Simulation summary

Compound & Space group & System & Functional & Calculated smallest direct gap [eV] & expt. \\
\hline
InN (indium(III) nitride) & - & (10-10) face, 15.3 Å film & HSE06 & 0.820 & bulk InN (wurtzite, P63mc): band gap 0.7 eV (298 K, approximate) \\
AgGaTe2 & I-42d & (110) surface, 4.5 Å film & HSE06 & 2.704 & bulk AgGaTe2 (chalcopyrite, I-42d): band gap 1.32 eV (298 K, direct) \\
ordered Zr0.5Ti0.5O2 & #4 & (100) face, 9.7 Å film & LDA & 2.515 & bulk Zr0.5Ti0.5O2 (alloy, Pbcn): band gap 3.65 eV (diffuse reflectance at room temperature) \\
ordered InSe0.5S0.5 & #186 & atomically thin sheet, 2 layers & PBE+D3(BJ) & 1.251 & - \\